Calculated properties

At the DFT-LDA level, Fe<sub>3</sub>Cu<sub>2</sub> (P-3m1, No. 164) shows a calculated band gap E<sub>g</sub> of 0.00 eV.
According to rSCAN, Nb<sub>2</sub>NiAl<sub>3</sub> (P6<sub>3</sub>/mmc, No. 194) has a calculated band gap E<sub>g</sub> of 0.00 eV.
At the DFT (r2SCAN) level, Ti2CuAl (Pmmm) (+3% biaxial strain in the (001) plane, other dimensions held) shows a calculated band gap E<sub>g</sub> of 0.00 eV.
At the hybrid DFT (HSE06) level, YIn2Ga2N5 (Immm) (on the lattice of ScIn2Ga2N5) shows a calculated band gap E<sub>g</sub> of 2.10 eV.
At the PBE0@PBE level, a nanosheet of InSe shows a calculated band gap E<sub>g</sub> of 2.86 eV.
At the HISS level, CO<sub>2</sub>-III shows a calculated band gap E<sub>g</sub> of 9.33 eV.
At the BLYP level, CuAg5As2S8 (C2) (at 1 GPa) shows a calculated band gap E<sub>g</sub> of 0.54 eV.
According to DFT (PBEsol), La3Cd2Sn4 (C2/m) has a calculated band gap E<sub>g</sub> of 0.00 eV.
According to DFT (r2SCAN), In<sub>2</sub>AlPAs<sub>2</sub> (Pm, No. 6) has a calculated band gap E<sub>g</sub> of 0.92 eV.
At the GW (G0W0@r2SCAN) level, SrGe<sub>2</sub>I<sub>6</sub> (C2/m, No. 12) shows a calculated band gap E<sub>g</sub> of 3.39 eV.
At the hybrid DFT (HSE06) level, Ni2AuAgSn4 (P2/m) shows a calculated band gap E<sub>g</sub> of 0.00 eV.
At the r2SCAN+D3(BJ) level, ScO<sub>2</sub> (C2/m, No. 12) shows a calculated band gap E<sub>g</sub> of 3.96 eV.
At the hybrid DFT (HSE06) level, Sc<sub>6</sub>WO<sub>12</sub> (R-3, No. 148) (+2.4% biaxial strain in the (0001) plane) shows a calculated band gap E<sub>g</sub> of 4.66 eV.
At the hybrid DFT (HSE06) level, LaAu2GaO4 (C2/m) shows a calculated band gap E<sub>g</sub> of 2.07 eV.
According to DD-r2SCANH, CS<sub>14</sub> (R-3m, No. 166) (at 3 GPa) has a calculated band gap E<sub>g</sub> of 3.69 eV.
At the vdW-DF3-opt2 level, Cu<sub>3</sub>NbSeTe<sub>3</sub> (R3m, No. 160) shows a calculated band gap E<sub>g</sub> of 0.83 eV.
According to GLLB-SC, Cd<sub>2</sub>Mg<sub>4</sub>S<sub>5</sub>Se (P3m1, No. 156) (+3% shear strain between [11-20] and [0001]) has a calculated band gap E<sub>g</sub> of 2.65 eV.
According to optB88-vdW, Ga4Al3Sb4As3 (Imm2) has a calculated band gap E<sub>g</sub> of 0.37 eV.
According to hybrid DFT (HSE06), NaCrO<sub>2</sub> (C2/m, No. 12) (on the lattice of InCrO2) has a calculated band gap E<sub>g</sub> of 1.33 eV.
At the hybrid DFT (HSE06) level, RbCdInI<sub>4</sub>Br<sub>2</sub> (C2, No. 5) (+1.5% biaxial strain in the (001) plane) shows a calculated band gap E<sub>g</sub> of 2.92 eV.
According to v2-sregTM, Al4CO4 (Cmc21) (+1% uniaxial strain along [100]) has a calculated band gap E<sub>g</sub> of 3.86 eV.
At the SCAN+rVV10 level, CaF<sub>2</sub> (Fm-3m, No. 225) shows a calculated band gap E<sub>g</sub> of 7.90 eV. Experimentally, it has a band gap of 12.2 eV (fluorite, low temperature).
According to hybrid DFT (HSE06), A15 Nb<sub>3</sub>Ir (+1.2% biaxial strain in the (111) plane) has a calculated band gap E<sub>g</sub> of 0.00 eV. Experiment gives unstrained Nb3Ir (Pm-3n) a band gap of 0 eV (a metal, no gap).
At the hybrid DFT (HSE06) level, Sc<sub>2</sub>TaN<sub>3</sub>O (Immm, No. 71) shows a calculated band gap E<sub>g</sub> of 1.02 eV.
According to hybrid DFT (HSE06), SrCaZnP2 (Cmc21) (-3% biaxial strain in the (001) plane, other dimensions held) has a calculated band gap E<sub>g</sub> of 1.56 eV.
At the hybrid DFT (HSE06) level, YScTaNbO<sub>8</sub> (P2, No. 3) shows a calculated band gap E<sub>g</sub> of 5.24 eV.
At the DFT (r2SCAN) level, WTiIr2O8 (Cmm2) (+0.5% biaxial strain in the (100) plane) shows a calculated band gap E<sub>g</sub> of 0.81 eV.
At the DFT (r2SCAN) level, NbTi<sub>2</sub>SnS<sub>8</sub> (P3m1, No. 156) shows a calculated band gap E<sub>g</sub> of 0.00 eV.
At the DFT (PBEsol) level, Ir<sub>5</sub>Pd (P4/mmm, No. 123) (on the lattice of Pt5Pd) shows a calculated band gap E<sub>g</sub> of 0.00 eV.
At the rMS-RPBEl level, ReNi<sub>4</sub> (I4/m, No. 87) shows a calculated band gap E<sub>g</sub> of 0.00 eV.
At the SOGGA level, MgGaAlS<sub>3</sub>Se (Cm, No. 8) shows a calculated band gap E<sub>g</sub> of 2.23 eV.
At the DFT (r2SCAN) level, CaZrO<sub>3</sub> (Cmcm, No. 63) shows a calculated band gap E<sub>g</sub> of 4.15 eV.